Simulation summary

CoRu2 (space group Cmcm) was studied in DFT (PBEsol), where its bulk modulus B0 equals 320 GPa.
Mn₃Co₁₃ (space group No. 35) was studied in DFT (PBEsol) (remark: doubtful), where its mass per unit volume equals 9.525 g cm⁻³, its average nearest-neighbor distance equals 2.404 Å, its length of lattice vector a equals 4.884 Å, its b-axis lattice constant equals 7.822 Å, its unit cell dimension c equals 8.497 Å and its mean bond length between the Mn site and its 12 nearest neighbours equals 2.424 Å.
Within r2SCAN+rVV10+SOC, C₁₀H₉BrClNO₂ (space group No. 4) is found to have a calculated direct band gap of 4.114 eV.
WRu₂Ga (space group No. 123) was studied in MACE-MPA-0 (machine-learned potential), where its formation energy per atom equals -0.2 eV per atom.
Within HSE06 hybrid DFT, Ag₇Pb₃ (space group No. 12) is found to have a calculated energy band gap of 0.0 eV.
TaPtNi₂ (space group No. 123) was studied in HSE12s, where its c13 equals 220.0 GPa, its c33 equals 296.2 GPa, its c44 equals 146.6 GPa, its VRH Poisson's ratio equals 0.339, its polycrystalline longitudinal sound velocity equals 4.949 km s⁻¹ and its transverse wave speed cT in a polycrystalline solid equals 2.441 km s⁻¹.
Ba2Pt6Si (space group C2/m) (on the lattice of Ca2Pt6Si) was studied in HSE06 hybrid DFT, where its electronic density of states near the Fermi level (within about 0.2 eV) equals 0.211 states/eV per atom.
Within HSE06+D3(BJ), niobium tetrafluoride (space group No. 139) is found to have an electronic density of states near the Fermi level (within about 0.2 eV) of 0.260 states/eV per atom.
Within HSEsol, CaBeAsH (space group No. 156) is found to have an effective mass of electrons of 0.50 m₀.
Within MACE-MPA-0 (machine-learned potential), ErOH (space group F-43m) is found to have a cell volume per atom of 11 Å³ per atom.
WSbS5 (space group C2/c) was studied in r2SCAN+SOC, where its electronic density of states near the Fermi level (within about 0.4 eV) equals 0.356 states/eV per atom.
Within r2SCAN meta-GGA, yttrium pyrosilicate (space group No. 11) (+1% biaxial strain in the (010) plane, other dimensions held) is found to have an average nearest-neighbor distance of 1.731 Å, a shortest O nearest-neighbour distance of 1.611 Å and a longest O bond length in the first coordination shell of 1.684 Å.
AuTaBr₆ (space group No. 148) (at 4 GPa) was studied in HSE06 hybrid DFT, where its cell volume per atom equals 26 Å³ per atom.
SrPbMo₂O₈ (space group No. 82) (+1.6% uniaxial strain along [001], other dimensions held) was studied in r2SCAN meta-GGA, where its strain energy Es equals 0.913 meV per atom and its σ_uniaxial (tensile > 0) equals 1.593 GPa.
CuSn₂O₃ (space group No. 99) (+0.75% uniaxial strain along [110]) was studied in rev-vdW-DF2, where its cell volume per atom equals 16 Å³ per atom.
Sr2TeSe2 (space group I4/mmm) was studied in AM05, where its cell volume per atom equals 30 Å³ per atom.
Within r2SCAN+rVV10, HfSnS₂Se₂ (space group No. 8) is found to have a formation energy per atom of -1.1 eV per atom.
Within r2SCAN+D3(BJ), ordered PtSe₀.₂₅S₁.₂₅Te₀.₅ (space group No. 1) is found to have a formation energy per atom of -0.4 eV per atom.
yttrium chloride (space group No. 59) was studied in MACE-MPA-0+D3(BJ) (machine-learned potential), where its cell volume per atom equals 27 Å³ per atom. In experiments on YCl3 (C2/m), the volume is 31.05 Å³/atom (diffraction).
Cr₄InTe₈ (space group No. 216) (spins up-up-down-down) was studied in DFT (PBEsol), where its electronic density of states near the Fermi level (within about 0.4 eV) equals 0.443 states/eV per atom, its largest atomic spin magnetic moment equals 2.791 μB and its energy relative to the ferromagnetically initialized state equals 71.14 meV per Cr atom.
Within DFT-LDA, ThFe₂Si₂ (space group No. 139) (-3.6% uniaxial strain along [100], other dimensions held) is found to have an electronic density of states near the Fermi level (within about 0.2 eV) of 0.616 states/eV per atom.
Fe₅Ga (space group No. 123) was studied in PET-OMat-S (machine-learned potential), where its isotropic shear modulus μ (Hill approximation) equals 58.13 GPa, its polycrystalline Young's modulus (Hill) equals 150.6 GPa, its c11 equals 147.3 GPa, its c12 equals 100.0 GPa, its c13 equals 108.0 GPa and its c33 equals 189.1 GPa.
Mg₃Hg₄Se₂Te₅ (space group No. 160) (+0.8% uniaxial strain along [0001]) was studied in BEEF-vdW, where its strain energy Es equals 0.310 meV per atom and its σ_uniaxial (tensile > 0) equals 0.360 GPa.
VMnAl₂ (space group No. 123) (+3% biaxial strain in the (001) plane, other dimensions held) was studied in DFT (PBEsol), where its average nearest-neighbor distance equals 2.656 Å, its shortest Mn nearest-neighbour distance equals 2.621 Å and its longest Mn bond length in the first coordination shell equals 2.772 Å.